Computed values

GW (G0W0 from LDA) run on LiNaO (P4/nmm), -1.6% biaxial strain in the (001) plane finished: computed smallest direct gap = 6.103 eV
HSE06@PBE run on Na2H6SnS6, ultrathin sheet finished: computed smallest direct gap = 3.838 eV
WC run on KSr2AsBr2 (P-6m2) finished: computed smallest direct gap = 0.602 eV
DFT (PBEsol) run on 2H delafossite CuInO2 finished: computed smallest direct gap = 0.507 eV
GW (G0W0 from PBE) run on Ga2AlP2As (P3m1), at 6 GPa finished: computed smallest direct gap = 2.550 eV
HSE06@PBE run on Cd3SeTe2 (P3m1), +2% uniaxial strain along [0001] finished: computed smallest direct gap = 0.833 eV
B3LYP run on HgBi2TiO6 (P4mm) finished: computed smallest direct gap = 3.703 eV
HSE06@PBE run on ordered Sn0.5Ge0.5N (Ima2) finished: computed smallest direct gap = 2.005 eV
DFT (PBEsol) run on ordered Zr0.5Ti0.5O2 (C2/m) finished: computed smallest direct gap = 2.841 eV [lab value: Zr0.5Ti0.5O2 (alloy, Pbcn): band gap 3.65 eV (diffuse reflectance at room temperature)]
PBE+D4 run on Ga4NPAs2 (I-4) finished: computed smallest direct gap = 0.416 eV
DFT (PBEsol) run on ZrSi3O8 (P3m1), on the lattice of GeSi3O8 finished: computed smallest direct gap = 4.683 eV
DFT (LDA) run on PbSnAs2 (R3m) (remark: doubtful: the gap is so narrow that the bands may be crossed or inverted) finished: computed smallest direct gap = 0.448 eV
HSE06@PBE run on ordered In0.5Al0.5N (Cm) finished: computed smallest direct gap = 2.274 eV [lab value: In0.5Al0.5N (alloy, wurtzite, P63mc): optical gap 2.56 eV (film, sputtered on sapphire, degenerate n-type 10^20-10^21 cm-3, Burstein-Moss shifted)]
hybrid DFT (HSE06) run on CrO3 (Ama2), -3.6% biaxial strain in the (001) plane, other dimensions held finished: computed smallest direct gap = 3.280 eV [lab value: unstrained CrO3 (Ama2): band gap 2.0 eV]
HSE03 run on BiAsSe2Te, ultrathin sheet, +2% biaxial strain in its plane finished: computed smallest direct gap = 1.414 eV
DFT (PBEsol) run on PbSe, ultrathin sheet (remark: doubtful) finished: computed smallest direct gap = 1.113 eV
DFT (r2SCAN) run on ordered Mg0.25Zn0.75O (Pm), +1.5% biaxial strain in the (010) plane finished: computed smallest direct gap = 1.542 eV [lab value: Mg0.25Zn0.75O (alloy, wurtzite, P63mc): band gap 3.8 eV (film, 300 K, optical absorption)]
DFT (r2SCAN) run on GaAlAsSb (R3m), at 1 GPa finished: computed smallest direct gap = 0.762 eV
HSE06@PBE run on Ta2O5 (I4/mmm) finished: computed smallest direct gap = 3.440 eV [lab value: Ta2O5 (Amm2): band gap 4.0 eV (powder, diffuse reflectance)]
revPBE run on BiSb3Se6, ultrathin sheet finished: computed smallest direct gap = 1.256 eV
optB86b-vdW run on SrGeMoO6 (P312) finished: computed smallest direct gap = 1.968 eV
DFT (PBE) run on ordered PbHf0.5Ti0.5O3 (P4/mmm) finished: computed smallest direct gap = 1.564 eV
HSE06@PBE run on HfSe2, ultrathin sheet, +0.8% uniaxial strain in its plane, at right angles to a shortest lattice vector finished: computed smallest direct gap = 2.303 eV
DFT (r2SCAN) run on ordered PbS0.5Se0.5, ultrathin sheet finished: computed smallest direct gap = 1.907 eV
HSE06@PBE run on SrPbZr2O6 (Pmm2), +1.5% uniaxial strain along [010] finished: computed smallest direct gap = 4.903 eV
HSE06@PBE run on ordered In0.75Al0.25N (C2/m), +1% uniaxial strain along [010] finished: computed smallest direct gap = 1.549 eV
RPBE run on M'-YTaO4, +1.5% biaxial strain in the (100) plane finished: computed smallest direct gap = 4.463 eV [lab value: unstrained YTaO4 (C2/c): optical gap 5.0 eV (single crystal, absorption edge from Tauc plots of polarized transmittance)]
optB88-vdW run on GeSi13 (R3m) finished: computed smallest direct gap = 1.442 eV
HSE06@PBE run on ordered Sn0.25Si0.75O2 (Fmm2), on the lattice of GeSi3O8 finished: computed smallest direct gap = 5.361 eV
DFT (r2SCAN) run on Pb4S3Se (Pmmm), -3.6% biaxial strain in the (001) plane (remark: doubtful: the gap is so narrow that the bands may be crossed or inverted) finished: computed smallest direct gap = 0.259 eV
GLLB-SC run on Cd3STe2 (Cm), at 0.5 GPa finished: computed smallest direct gap = 0.920 eV
DFT (PBE) run on WMo2Re2S10, sheet, +1.2% biaxial strain in its plane finished: computed smallest direct gap = 0.603 eV